Computed values

compound	space group	system	method	result	measured
Ra4Pt5Cd	C2/m	-	r²SCAN	logarithmic average phonon frequency ω_log in r2SCAN 6.6 meV; r2SCAN-calculated λ × mean-squared phonon energy 8 meV²	-
O5 Ta2	Pmmn, orthorhombic	-	HSE	largest principal value of the lattice thermal conductivity tensor at room temperature (HSE06, phonon BTE) 18.96 W/m-K	-
Nb1 O3 Rb1	P4mm, tetragonal	-	r²SCAN	static dielectric constant 30.1	Nb1 O3 Rb1 (Amm2): static permittivity 76 (powder, 200 K, dielectric measurement)
Cu2 Hg1 O2	C2/m, monoclinic	-	r2SCAN+U	total magnetic moment per atom 0.00 μB per atom	-
alpha-MgAgSb	-	temperature: 900, bands: hse06, carriers: holes, doping: 19	perturbation theory (r2SCAN)	ε_inf specified in the AMSET settings 20.5	-
Be1 K1 Sb1	P6_3/mmc, hexagonal	-	HSE06 with spin-orbit coupling, on the junction's k-mesh	calculated Eg of the junction material (with SOC) 1.20 eV	-
Ga1 La1 Li2 S4	I-42m, tetragonal	(0 0 1)-oriented surface	r²SCAN	surface energy σ 0.64 J/m^2	-
As2 In1 Na3	Ibam, orthorhombic	-	r2SCAN+rVV10	total magnetic moment per atom 0.00 μB per atom	-